| crystal | space group | case | experimental value | theory | result |
|---|---|---|---|---|---|
| HgBa2Ge | Fm-3m | fixed Sr2HgGe cell | - | MVS | density of states within about 0.2 eV of the Fermi level 0.055 states/eV per atom |
| Al4Ni | R-3m | fixed AgAl4 cell | - | vdW-DF2 | density of states within about 0.2 eV of the Fermi level 0.471 states/eV per atom |
| ZnSnBi2 | I-42d | - | - | r2SCAN+SOC | density of states within about 0.2 eV of the Fermi level 0.114 states/eV per atom |
| rhombohedral FeLaO3 | - | - | FeLaO3 (orthorhombic perovskite, Pnma): ordered moment 3.9 μB (for Fe) | PBEsol+SOC | density of states within about 0.2 eV of the Fermi level 0.593 states/eV per atom; largest spin moment on one atom 3.169 μB; largest orbital moment on one atom, in size 0.061 μB |
| Ga3Cu2La | P6/mmm | - | - | LDA (VWN) | density of states within about 0.2 eV of the Fermi level 0.317 states/eV per atom |
| Zn2CuMg | Cmmm | - | - | r2SCAN+D4 | density of states within about 0.2 eV of the Fermi level 0.292 states/eV per atom; mean Fermi velocity 11.39 10⁵ m/s |
| AuPt3 | Cmmm | - | - | DFT-r2SCAN | density of states within about 0.2 eV of the Fermi level 1.139 states/eV per atom; Drude plasma energy (mean over directions) 7.129 eV; resistivity times mean free path, ρλ (mean over directions) 5.794 10⁻¹⁶ Ω m² |
| AgGaY2 | Fm-3m | - | - | optPBE-vdW | density of states within about 0.2 eV of the Fermi level 0.801 states/eV per atom; mean Fermi velocity 2.382 10⁵ m/s |
| ScTiRe4 | F-43m | on the lattice of ScTiMn4 | - | DFT-PBEsol | density of states within about 0.2 eV of the Fermi level 0.779 states/eV per atom |
| Al2Zr | P6/mmm | uniaxial strain ε = -3% along [1-100] | - | HSEsol | density of states within about 0.2 eV of the Fermi level 0.279 states/eV per atom; mean Fermi velocity 8.419 10⁵ m/s; uniaxial stress, positive in tension -6.032 GPa |
| AlAg6Zn | P-6m2 | - | - | HISS | density of states within about 0.2 eV of the Fermi level 0.251 states/eV per atom |
| SnPd3Mg2 | P-3m1 | - | - | DFT (LDA) | density of states within about 0.2 eV of the Fermi level 0.336 states/eV per atom |
| VO2At | Cmcm | on the lattice of TaO2At | - | r2SCAN+D3(BJ) | density of states within about 0.2 eV of the Fermi level 0.335 states/eV per atom |
| Al2PtCu | Pmmm | fixed IrPtAl2 cell | - | optB88-vdW | density of states within about 0.2 eV of the Fermi level 0.325 states/eV per atom; mean Fermi velocity 7.706 10⁵ m/s |
| GaCuBa | P-6m2 | fixed BaPdGa cell | - | WC | density of states within about 0.2 eV of the Fermi level 1.027 states/eV per atom; mean Fermi velocity 3.419 10⁵ m/s |
| ZnLu2La | P4mm | - | - | DFT (LDA) | density of states within about 0.2 eV of the Fermi level 1.085 states/eV per atom; mean Fermi velocity 2.927 10⁵ m/s |